tetragonal C8K4N8Nb (No. 82) was studied in r2SCAN meta-GGA, where its calculated band gap equals 1.0 eV. Within r2SCAN meta-GGA, tetragonal Cu2Li2O3 (No. 123) is found to have a volume of 9 Å³/atom. Within r2SCAN+rVV10, Rb3Zr2Cl9 (R-3c) is found to have a net moment of 0.0 μB/atom. monoclinic I8MoNb (No. 9) was studied in r2SCAN+rVV10, where its density equals 5.52 g/cm³, its energy above competing phases equals 75 meV/atom, its cohesive energy equals 2.83 eV/atom and its states at Fermi level equals 0.29 per eV per atom. NiCuSi (P-62m) was studied in r2SCAN meta-GGA, where its energy of formation equals -0.2 eV/atom. orthorhombic Ni3Sn (No. 59) was studied in r2SCAN meta-GGA, where its volume equals 13 Å³/atom. Experimentally, Ni3Sn (Fm-3m) has a volume of 13.37 Å³/atom (diffraction). CuMoTe2Cl (P-3m1) was studied in r2SCAN+rVV10, where its energy of formation equals -0.4 eV/atom. Within r2SCAN+rVV10, tetragonal Cs2F5NbO (No. 107) is found to have a density of 4.21 g/cm³, an energy above competing phases of 17 meV/atom and a cohesive energy of 5.02 eV/atom. Within rev-vdW-DF2, rhombohedral Br2Pb2Te (No. 166) is found to have a volume of 35 Å³/atom. orthorhombic cesium auride (No. 62) was studied in r2SCAN meta-GGA, where its energy of formation equals -0.4 eV/atom. Within DFT (PBE), tetragonal OSiZr (No. 129) is found to have a net moment of 0.0 μB/atom. Within r2SCAN meta-GGA, tetragonal CrGeO4 (No. 109) is found to have a volume of 9 Å³/atom. cubic Al2Cu3OsTi2 (No. 224) was studied in DFT (PBE), where its volume equals 14 Å³/atom. GePO2F5 (I212121) was studied in r2SCAN meta-GGA, where its net moment equals 0.0 μB/atom. orthorhombic AsCa2GePd4 (No. 31) was studied in DFT (PBEsol), where its density equals 7.53 g/cm³ and its states at Fermi level equals 0.32 per eV per atom. hexagonal lithium borocarbide (No. 194) was studied in r2SCAN meta-GGA, where its bulk modulus equals 159 GPa. Within r2SCAN+U linear response, rhombohedral NiO3Tc (No. 161) (transition: Néel) is found to have a mean-field Néel temperature by linear response of 509 K, a Curie-Weiss temperature by linear response of -513 K and a magnon bandwidth by linear response of 122 meV. orthorhombic Li2O4Sb (No. 74) was studied in DFT (PBE), where its largest atomic moment equals 0.38 μB, its magnetisation equals 0.15 T, its size of the spin polarisation at Fermi level equals 100 % and its lead of parallel spins over the best other order equals 10 meV per magnetic atom. VCr2GeB4 (Pmmm) (no spin) was studied in r2SCAN meta-GGA, where its calculated band gap equals 0.0 eV. Within r2SCAN meta-GGA, triclinic Na2Mg(SeO4)2·2H2O (No. 2) is found to have an electronic permittivity by r2SCAN of 2.58. Within DFT (PBE), GdInBi (P4/nmm) is found to have a density of 8.89 g/cm³, an energy above competing phases of 81 meV/atom, a cohesive energy of 3.38 eV/atom and a states at Fermi level of 0.53 per eV per atom. Within HSE06 hybrid DFT, monoclinic CaGaN3Si (No. 9) is found to have a calculated band gap of 4.8 eV. Within r2SCAN+U, triclinic Cr3O6Ti (No. 1) is found to have an energy of formation of -2.6 eV/atom. Within r2SCAN meta-GGA, rhombohedral MgN2Ti (No. 166) is found to have a density of 4.26 g/cm³, an energy above competing phases of -119 meV/atom and a cohesive energy of 5.56 eV/atom.